- Ni2PdSe2 [#12], neutral Pd vacancy (V_Pd) (site 1 of 3), 40-atom cell: r2SCAN+rVV10 D(E) averaged from about 0.4 eV below to about 0.4 eV above EF 0.744 states/eV per atom
- Mn3CrS6 [#148], neutral interstitial F (F_i), 30-atom cell: r²SCAN D(E) averaged from about 0.4 eV below to about 0.4 eV above EF 0.421 states/eV per atom, spin polarization near EF 44.35 %, net spin magnetisation per cell 25.23 Bohr magnetons, maximum atom-resolved spin moment 3.569 Bohr magnetons
- antiperovskite TlCa3N, neutral Ca interstitial (Ca_i), 40-atom cell: r²SCAN D(E) averaged from about 0.4 eV below to about 0.4 eV above EF 0.611 states/eV per atom
- Ta5Zr3C8 [#12], neutral Ta-on-Zr antisite defect (Ta_Zr) (site 2 of 2), 48-atom cell: rev-vdW-DF2 D(E) averaged from about 0.4 eV below to about 0.4 eV above EF 0.284 states/eV per atom
- W3NbSi8 [#123]: HISS D(E) averaged from about 0.4 eV below to about 0.4 eV above EF 0.149 states/eV per atom
- D019 Fe3Sn [P63/mmc]: r2SCAN+rVV10 D(E) averaged from about 0.4 eV below to about 0.4 eV above EF 0.542 states/eV per atom, spin polarization near EF -31.19 %, maximum atom-resolved spin moment 2.795 Bohr magnetons; vs measured: ordered moment = 2.27 μB (single crystal, for Fe, 2 K, SQUID saturation magnetisation per Fe)
- TcSi [P213], neutral Si-on-Tc antisite, 32-atom cell: AM05 D(E) averaged from about 0.4 eV below to about 0.4 eV above EF 0.633 states/eV per atom
- Ru3FeY2As2P2 [#5]: LDA D(E) averaged from about 0.4 eV below to about 0.4 eV above EF 0.481 states/eV per atom
- EuBi2O4Br [P4/mmm], neutral Bi vacancy, 32-atom cell: r²SCAN D(E) averaged from about 0.4 eV below to about 0.4 eV above EF 0.423 states/eV per atom, spin polarization near EF 74.86 %, net spin magnetisation per cell 21.01 Bohr magnetons, maximum atom-resolved spin moment 5.798 Bohr magnetons
- SnSTe [#160]: AM05 D(E) averaged from about 0.4 eV below to about 0.4 eV above EF 0.299 states/eV per atom
- NbTiCAs [#164], neutral Nb-on-As antisite defect (Nb_As), 32-atom cell: r²SCAN D(E) averaged from about 0.4 eV below to about 0.4 eV above EF 0.359 states/eV per atom
- PtSe2 [#205]: HISS D(E) averaged from about 0.4 eV below to about 0.4 eV above EF 0.430 states/eV per atom
- HfZrCGe [P-6m2], neutral Zr vacancy, 32-atom cell: HSE06 D(E) averaged from about 0.4 eV below to about 0.4 eV above EF 0.247 states/eV per atom
- Ti8C5 [#166]: LDA (remark: doubtful: the average over energy may be far from the value at the Fermi level itself, and can even change the other way) D(E) averaged from about 0.4 eV below to about 0.4 eV above EF 0.528 states/eV per atom
- AlYGe [#139]: LDA D(E) averaged from about 0.4 eV below to about 0.4 eV above EF 0.441 states/eV per atom
- GaZnMg6 [#38], Cd-on-Ga substitution (Cd_Ga), 1 in 8: PBEsol D(E) averaged from about 0.4 eV below to about 0.4 eV above EF 0.378 states/eV per atom